V₂Ni₈Pd (space group P1̄, no. 2) / DFT (r2SCAN) / vanadium 3d occupation number per atom 3.9 / centroid of the occupied V 3d PDOS (E_F = 0) -2.55 eV / nickel 3d occupation number per atom 8.8 / centroid of the occupied Ni 3d PDOS (E_F = 0) -2.06 eV / palladium 4d occupation number per atom 9.3 / centroid of the occupied Pd 4d PDOS (E_F = 0) -3.92 eV
LaAuZnAl₂ (space group I4̄m2, no. 119) / DFT (r2SCAN) / unscreened Drude plasma energy 5.42 eV / lowest unscreened intraband plasma energy over electric-field directions 5.26 eV / energy of the lowest-lying plasmon 13.11 eV / total solar absorptance of an opaque surface 40 % / light transmittance τ_v of a 10 nm layer 22 % / width of the photon-energy range with hyperbolic dispersion 0.00 eV
Ba₃Au₉Sn₂ (space group Immm, no. 71) / DFT (r2SCAN) / real permittivity ε′ at 633 nm -8.2 / dielectric loss factor ε″ at 633 nm wavelength 18
MgSnSi₂O₆ (space group C2/c, no. 15) / DFT (r2SCAN) / zz component of the Si electric-field-gradient tensor in its principal axis system -2.90 ×10²¹ V/m² / η of the EFG at Si 0.38
Sc₂InO (space group Cmcm, no. 63) / DFT (r2SCAN) / imaginary part of the dielectric constant due to interband transitions at 0.5 eV 40 / imaginary part of the dielectric constant due to interband transitions at 0.75 eV 27 / imaginary part of the dielectric constant due to interband transitions at 1 eV 24 / imaginary part of the dielectric constant due to interband transitions at 1.25 eV 21 / imaginary part of the dielectric constant due to interband transitions at 1.5 eV 20 / imaginary part of the dielectric constant due to interband transitions at 2 eV 17
Li6V2OF11 (space group P1) / r2SCAN+U / hole effective mass m_h* at 2° to the [11̄0] axis 29 m0
MoRh2Pt (space group Ama2) / DFT (r2SCAN) / ρλ product along the least favorable axis 16.8 ×10⁻¹⁶ Ω m²
Pd₇CuAs₂ (space group I4/mmm, no. 139) / DFT (r2SCAN) / average volume per atom 15.7 Å3/atom
P₄ON₆ (space group Pnnm, no. 58) / r2SCAN shifted to the HSE06 gap / direct optical absorption onset E_onset at 1 μm⁻¹ 6.34 eV / calculated absorption onset relative to the band gap 0.32 eV / direct optical absorption onset E_onset at 10 μm⁻¹ 6.42 eV / α_dir(589 nm) 0.00 per μm / theoretical maximum power conversion efficiency of a 0.5 μm thick solar cell from direct absorption 0.0 %
RuAsO₄ (space group I4₁md, no. 109) / DFT (r2SCAN) / Pugh ratio (K/G) 2.04 / longitudinal wave velocity 7.56 km s⁻¹ / v_t 4.12 km s⁻¹ / v_m 4.59 km s⁻¹ / Debye temperature 632 K / lower limit of lattice thermal conductivity 1.9 W/(m K)
Bi₄V₂O₁₁ (space group P1, no. 1) / r2SCAN shifted to the HSE06 gap / n_∞ 2.10 / electronic contribution to the dielectric constant 4.40 / index of refraction at 589 nm 2.17 / static electronic birefringence 0.089 / optical birefringence at 589 nm 0.100 / Abbe number 21; vs measured: Bi2VO5.5 (alloy): refractive index 2.42 (visible range, exact wavelength not stated; sol-gel film annealed at 650 C, spectroscopic ellipsometry)
C₁₂H₂₀N₄O₁₂P₄ (space group P1̄, no. 2) / r2SCAN+rVV10 / splitting of the top two valence bands 0.00 eV
Hf₆Ga₂Al (space group P6̄2m, no. 189) / DFT (r2SCAN) / imaginary part of the dielectric constant due to interband transitions at 0.5 eV 43 / imaginary part of the dielectric constant due to interband transitions at 0.75 eV 35 / imaginary part of the dielectric constant due to interband transitions at 1 eV 25 / imaginary part of the dielectric constant due to interband transitions at 1.25 eV 25 / imaginary part of the dielectric constant due to interband transitions at 1.5 eV 25 / imaginary part of the dielectric constant due to interband transitions at 2 eV 20
NiV₅(PO₄)₆ (space group P1, no. 1) / r2SCAN+U / energy above hull (E_hull) 62 meV/atom / theoretical density 3.44 g/cc
NiPtZnIn (space group F-43m) / DFT (r2SCAN) / imaginary part of the dielectric constant due to interband transitions at 3 eV 9.2 / imaginary part of the dielectric constant due to interband transitions at 5 eV 11
ScCo2C (space group P6222) / DFT (r2SCAN) / magnetization 0.091 T / spin polarisation P(E_F) -26 %
SrPb₂MnBr₈ (space group P2/m, no. 10) / r2SCAN+U+rVV10 / magnetic moment 0.00 μB per atom
YbMnSb₂ (space group P4/nmm, no. 129) / DFT (r2SCAN) / largest sphere-integrated spin magnetisation 4.05 μB; vs measured: YbMnSb2 (orthorhombic Pnma): ordered moment 3.17 μB (single crystal, for Mn, single-crystal neutron diffraction)
CoSeCl (space group P2₁/m, no. 11) / r2SCAN+rVV10 / hole effective mass at 18° from the a* axis 2.2 m0 / hole mass along the b-axis 3.3 m0 / m_h* (18° from c) 4.8 m0
C2H3N (space group P21/c) / hybrid DFT (HSE06) / calculated bandgap energy 8.19 eV
Y6CoBr10 (space group P-1) / r2SCAN+rVV10 / hole effective mass m_h* at 10° to the [011̄] axis 2.2 m0 / hole effective mass m_h* at 11° to the [11̄1̄] axis 3.3 m0 / hole effective mass m_h* at 18° to the [111] axis 7.1 m0
C4H4N6 (space group Fdd2) / r2SCAN+rVV10 / calculated bandgap energy 4.69 eV
KLiZrSe₃ (space group P2₁/m, no. 11) / r2SCAN+rVV10 / average Bader volume of K 21.5 Å^3 / average Bader volume of Li 3.4 Å^3 / average Bader volume of Zr 13.6 Å^3 / average Bader volume of Se 37.5 Å^3
ScAl (space group Pbam) / DFT (r2SCAN) / unscreened Drude plasma energy 3.22 eV / lowest unscreened intraband plasma energy over electric-field directions 2.92 eV / energy of the lowest-lying plasmon 14.29 eV / LSPR quality factor −ε′/ε″ (λ = 633 nm) 0.01 / total solar absorptance of an opaque surface 43 % / light transmittance τ_v of a 10 nm layer 22 %